Calculated properties

Crystal; Space group; Case; Method; Result; experimental value
BiSbTe₃; R3m; R3m ordering, 50% unlike pairs; PET-OMat-S+D3(BJ) (machine-learned potential); formation energy -0.18 eV per atom; -
Ta₂NbN₃; P6̄; (0001) plane strained biaxially by -1%; SevenNet-l3i5 (machine-learned potential); volume 11.5 Å³ per atom; -
ordered Hg₀.₅Zn₀.₅S₀.₅Te₀.₅; P3m1; -; Stillinger-Weber (force field); "shear modulus (Hill average) 23.54 GPa; Young's modulus (Hill average) 62.91 GPa; elastic constant C11 98.70 GPa; elastic constant C12 51.02 GPa; elastic constant C13 44.60 GPa; elastic constant C33 98.66 GPa"; -
CuGaS₂; P6₃/mmc; -; MS2; formation energy -0.37 eV per atom; -
Ge5SSe2Te2; Cm; -3% biaxial strain in the (001) plane; PBEsol; "longest distance from Ge to its first shell of neighbours 3.074 Å; strain normal to the (001) plane 4.099 %"; -
low quartz (SiO₂); -; (0001) plane strained biaxially by +2.25%; non-SCC DFTB (tight binding); volume 12.9 Å³ per atom; unstrained SiO2 (P3121): volume = 12.62 Å³/atom (diffraction)
KAsO₃; Fd3̄m; under 8 GPa; PET-OMat-S (machine-learned potential); volume 12.0 Å³ per atom; KAsO3 (P21/c) at ambient pressure: volume = 17.18 Å³/atom (100 K, diffraction)
HfNi₁₂Ga₃; P4/mmm; +2% equibiaxial strain in (001), other strain components zero; LDA; "mean distance to the nearest neighbour 2.490 Å; shortest distance from Ni to its first shell of neighbours 2.474 Å; longest distance from Ni to its first shell of neighbours 2.599 Å"; -
CuIn; P4/mmm; initial structure: P4/mmm; LDA; "density of states within about 0.2 eV of the Fermi level 0.368 states/eV per atom; mean Fermi velocity 11.18 10⁵ m/s"; -
tetragonal BaFe2As2; I4/mmm; +1.6% uniaxial strain along [001]; PET-OMat-S (machine-learned potential); volume 20.3 Å³ per atom; unstrained BaFe2As2 (I4/mmm): volume = 20.43 Å³/atom (293 K, diffraction)
Si3GeO8; Pmmm; +1% uniaxial strain along [100]; PBEsol; "hole mass (harmonic mean over directions) 1.231 m_e; energy relative to the unstrained cell 1.313 meV/atom; uniaxial stress, positive in tension 5.304 GPa"; -
SrCo2Ge2O7; Pmn21; -; r²SCAN; largest spin moment on one atom 2.620 μB; -
rock-salt InP; Fm-3m; -; optB88-vdW; bulk modulus 71 GPa; bulk modulus = 130 GPa (NaCl, high-pressure phase, extrapolated to zero pressure, ADXD)
ordered In₀.₂₅Ga₀.₂₅Al₀.₅N; Pm; -; PBEsol; mean electron effective mass 0.22 electron masses; -
BAlAs₂; Pmn2₁; -; PBE; calculated smallest direct gap 0.508 eV; -
La2ScAlO6; R-3; +0.8% biaxial strain in the (0001) plane; SevenNet-l3i5+D3(BJ) (machine-learned potential); "energy relative to the unstrained cell 1.749 meV/atom; mean in-plane stress, positive in tension 2.873 GPa"; -